NaIn in Fd-3m (+1.2% biaxial strain in the (001) plane) was studied in GGA-PBE, where its D(E) averaged from about 0.2 eV below to about 0.2 eV above E_F equals 0.255 states/eV per atom, its average Fermi velocity equals 7.308 10⁵ m/s, its E_strained − E_unstrained equals 0.205 meV atom⁻¹ and its average in-plane normal stress (+ tensile, − compressive) equals 0.230 GPa. MoTi in Pm-3m was studied in PW91, where its D(E) averaged from about 0.2 eV below to about 0.2 eV above E_F equals 1.682 states/eV per atom, its average Fermi velocity equals 4.222 10⁵ m/s, its isotropically averaged Drude plasma energy equals 8.652 eV and its product of resistivity and electron mean free path, averaged over directions equals 3.655 10⁻¹⁶ Ω m². Within GGA-PBEsol, Pt2Si3 in P-3m1 is found to have a D(E) averaged from about 0.2 eV below to about 0.2 eV above E_F of 0.433 states/eV per atom, an isotropically averaged Drude plasma energy of 6.828 eV, an intraband plasma energy for polarisation parallel to the basal plane of 7.219 eV, a free-carrier plasma energy in the c direction of 5.969 eV, a product of resistivity and electron mean free path, averaged over directions of 9.229 10⁻¹⁶ Ω m² and a basal-plane ρλ of 8.443 10⁻¹⁶ Ω m². fluorite-type CoSi2 in Fm-3m (at 2 GPa) was studied in r2SCAN meta-GGA, where its D(E) averaged from about 0.2 eV below to about 0.2 eV above E_F equals 0.318 states/eV per atom, its average Fermi velocity equals 7.907 10⁵ m/s, its isotropically averaged Drude plasma energy equals 6.590 eV and its product of resistivity and electron mean free path, averaged over directions equals 9.277 10⁻¹⁶ Ω m². As measured, CoSi2 (Fm-3m) at ambient pressure has a plasma energy of 5.8 eV (optical). B1 NbC (+3% biaxial strain in the (001) plane, other dimensions held) was studied in GGA-PBEsol, where its D(E) averaged from about 0.2 eV below to about 0.2 eV above E_F equals 0.388 states/eV per atom, its average Fermi velocity equals 7.774 10⁵ m/s, its isotropically averaged Drude plasma energy equals 7.250 eV, its intraband plasma energy for polarisation parallel to the basal plane equals 7.201 eV, its free-carrier plasma energy in the c direction equals 7.347 eV and its product of resistivity and electron mean free path, averaged over directions equals 7.353 10⁻¹⁶ Ω m². NbVN2 in P-6m2 was studied in GGA-PBE, where its D(E) averaged from about 0.2 eV below to about 0.2 eV above E_F equals 0.314 states/eV per atom and its average Fermi velocity equals 3.093 10⁵ m/s. Within WC, AgAl in P4/nmm is found to have a D(E) averaged from about 0.2 eV below to about 0.2 eV above E_F of 0.385 states/eV per atom and an average Fermi velocity of 8.868 10⁵ m/s. Within r2SCAN meta-GGA, Al (+0.75% biaxial strain in the (001) plane) is found to have a D(E) averaged from about 0.2 eV below to about 0.2 eV above E_F of 0.353 states/eV per atom, an average Fermi velocity of 15.40 10⁵ m/s, an isotropically averaged Drude plasma energy of 12.39 eV, an intraband plasma energy for polarisation parallel to the basal plane of 12.47 eV, a free-carrier plasma energy in the c direction of 12.23 eV and a product of resistivity and electron mean free path, averaged over directions of 5.304 10⁻¹⁶ Ω m². Measurements on unstrained Al (Fm-3m) find a plasma energy of 14.8 eV, a plasma energy of 12.5 eV (Drude fit to optical data), a plasma energy of 14.98 eV and a product of resistivity and mean free path of 7.6 10⁻¹⁶ Ω m² (single crystal, by Fuchs' model, residual resistivity against thickness).